Calculated properties

compound & space group & case & theory & remark & result & experimental value \\
\hline
orthorhombic Mg16O15(O2) & Pmmm, #47 & treated as non-magnetic & DFT (r2SCAN) & - & ΔE_f -2.79 eV atom⁻¹ & - \\
orthorhombic La6Sn3O2 & Cmmm, #65 & - & r2SCAN+rVV10 & the magnetic order is undecided & magnetization M 0.25 μ_B/atom & - \\
hexagonal CrIr3 & P6_3/mmc, #194 & - & DFT (r2SCAN) & - & V/N 13.7 Å3/atom & - \\
cubic In31AlN32 & Pm-3m, #221 & - & r2SCAN, harmonic & - & lowest Γ-point optical phonon frequency (r2SCAN, negative if imaginary) 88 1/cm; largest vibrational wavenumber at the Brillouin-zone centre (r2SCAN, LO shift omitted) 563 1/cm; lowest cell-doubling phonon frequency (r2SCAN, negative if imaginary) 63 1/cm; softest unstable phonon frequency calculated with the r2SCAN functional (negative, or 0 if there is none) 0 1/cm; highest frequency in the r²SCAN phonon dispersion 586 1/cm; phonon DOS centroid (r2SCAN) 284 1/cm & - \\
triclinic Sr4Mg4ZnCo3(PO4)8 & P1, #1 & - & r2SCAN+U & - & V/N 11.8 Å3/atom & - \\
monoclinic Cu2Al2Se3S & C2, #5 & interstitial Ni & the study of a defect in HSE06 (with r2SCAN's lattice and size correction) & - & depth of the defect donor level from the conduction band edge (HSE06 hybrid functional) 1.39 eV; HSE06 energy separation between the deepest defect level and the nearest band edge 1.12 eV & - \\
tetragonal CrNb7Si8O32 & I-42m, #121 & - & DFT (r2SCAN) & - & magnetization M 0.19 μ_B/atom & - \\
tetragonal Sr2MgWO6 & I4/m, #87 & - & hybrid DFT (HSE06) & - & computed band gap 4.56 eV & optical gap 3.6 eV (onset of absorption, approximate) \\
monoclinic Hf4BN2 & C2/m, #12 & (20-1) surface & DFT (r2SCAN) & - & work function φ 3.41 eV & - \\
triclinic Pb2Se5 & P1, #1 & - & HSE06 with spin-orbit coupling & - & computed band gap 0.60 eV & - \\
Ag8Zn2In & C2/m & - & DFT (r2SCAN) & - & V/N 17.1 Å3/atom & - \\
rhombohedral ordered Mg1.5Cd1.5Rh & R3m, #160 & - & DFT (r2SCAN) & - & magnetization M 0.00 μ_B/atom & - \\
cubic RhTe2 & Pa-3, #205 & - & DFT (PBEsol) & - & V/N 22.1 Å3/atom & volume 22.27 Å³/atom (diffraction) \\
orthorhombic CuMg2GaS4 & Pmn2_1, #31 & - & NEVPT2 & - & E(⁴T_1(F)) of Co²⁺ 0.833 eV; ⁴T1(P) crystal-field transition energy of divalent cobalt 2.36 eV & - \\
LaYO3 & Ibca & - & hybrid DFT (HSE06) & - & electron complexity factor (HSE06) 1; effective mass m* of electrons along the axis of smallest mass from the HSE06 hybrid functional 0.57 m_0; largest principal electron effective mass (HSE06) 0.59 m_0; minimum same-k energy spacing from the lowest conduction band to the next near the conduction band minimum in HSE06 0.36 eV; assured N_v*K* for electrons (HSE06) 1; assured DOS mass m_d* for electrons from HSE06 0.56 m_0 & - \\
wurtzite-derived Zn2PN3 & - & (310) surface, atoms: as cut & r2SCAN+rVV10 & - & VBM depth below vacuum (semi-local functional) 6.22 eV; χ (semilocal DFT) 3.09 eV & - \\
hexagonal LaNi2Rh3 & P6/mmm, #191 & (10-10) surface & RPBE & - & RPBE adsorption energy of H -0.53 eV; CH3 adsorption energy using the revised PBE functional of Hammer, Hansen and Nørskov 0.41 eV; E_ads(H) − E_ads(CH3) (RPBE) -0.94 eV & - \\
tetragonal Al2BiP & I-42d, #122 & Be substitutional on Al & r2SCAN+rVV10, against HSE06's band edges & - & deepest defect level measured from the nearest band edge 0.05 eV; acceptor transition level of the dopant relative to the valence-band maximum 0.05 eV & - \\
Ge3SiTe4 & Pmn21 & - & hybrid DFT (HSE06) & - & computed smallest direct gap 0.50 eV & - \\
CaFe2O4-type BaGd2O4 & - & (001) surface & DFT (r2SCAN) & - & ionization energy 4.62 eV & - \\
orthorhombic CaAl2Se2S2 & Cccm, #66 & - & hybrid DFT (HSE06) & - & magnetization M 0.00 μ_B/atom & - \\
orthorhombic GeSi3O5 & Cmc2_1, #36 & - & hybrid DFT (HSE06) & - & computed band gap 3.07 eV & - \\
orthorhombic Ag3AsS4 & Pmn2_1, #31 & (110) surface & DFT (r2SCAN) & - & surface formation energy 0.20 J/m^2 & - \\
rhombohedral NaBiTi2O6 & R3, #146 & neutral O vacancy & DFT (r2SCAN) & - & vacancy-induced change in total magnetic moment 0.00 μ_B & - \\